Calculated properties

Formula & Space group & System & Functional & Remark & Result & lab value \\
\hline
Sc2Ru3Ni & R-3m & - & vdW-DF-cx & - & average DOS within approximately ±0.4 eV of the Fermi level 0.859 states/eV per atom & - \\
Hf₃AlCN & #164 & V_Hf⁰ (next to 6 C), 48 atoms per supercell & r2SCAN & - & average DOS within approximately ±0.4 eV of the Fermi level 0.346 states/eV per atom & - \\
La4SiAs2Se & P2/m & Sb substituting for Si, 1 in 4 & PBEsol & doubtful: the average over energy may be far from the value at the Fermi level itself, and can even change the other way & average DOS within approximately ±0.4 eV of the Fermi level 0.285 states/eV per atom & - \\
Ca2PdCuP2 & P-6m2 & Pt substituting for Pd, 1 in 4 & MS-PBEl & doubtful & average DOS within approximately ±0.4 eV of the Fermi level 0.246 states/eV per atom & - \\
In₃AlN₃As & #6 & - & HSE06 & - & average DOS within approximately ±0.4 eV of the Fermi level 0.114 states/eV per atom & - \\
CoPt₃ & #47 & Ir_Co, 1 out of 8 & PBEsol & - & average DOS within approximately ±0.4 eV of the Fermi level 1.257 states/eV per atom; electron spin polarization in an energy window around E_F -21.77 %; net spin magnetisation per cell 20.51 μ_B; highest spin magnetic moment among all atomic sites 2.008 μ_B & - \\
Sc₄RuPd₃ & #123 & Fe_Ru, 1 out of 4 & vdW-DF2 & - & average DOS within approximately ±0.4 eV of the Fermi level 0.596 states/eV per atom & - \\
Ni₂Au₃CuSn₆ & #164 & V_Sn⁰ (site 1 of 3), 36 atoms per supercell & r2SCAN & - & average DOS within approximately ±0.4 eV of the Fermi level 0.400 states/eV per atom & - \\
TaTi₂SiC₄ & #156 & - & vdW-DF-cx & - & average DOS within approximately ±0.4 eV of the Fermi level 0.249 states/eV per atom & - \\
NbNi₂Al & #194 & - & r2SCAN & - & average DOS within approximately ±0.4 eV of the Fermi level 0.522 states/eV per atom & - \\
Sc3CoAu2 & P4/mmm & Zn substituting for Au, 25% Zn & N12 & - & average DOS within approximately ±0.4 eV of the Fermi level 0.796 states/eV per atom; electron spin polarization in an energy window around E_F 1.03 %; highest spin magnetic moment among all atomic sites 0.581 μ_B & - \\
Heusler NbCo2Al & Fm-3m & - & LAK & - & average DOS within approximately ±0.4 eV of the Fermi level 0.241 states/eV per atom; electron spin polarization in an energy window around E_F 84.59 %; highest spin magnetic moment among all atomic sites 1.284 μ_B & ordered moment = 0.67 μB (for Co) \\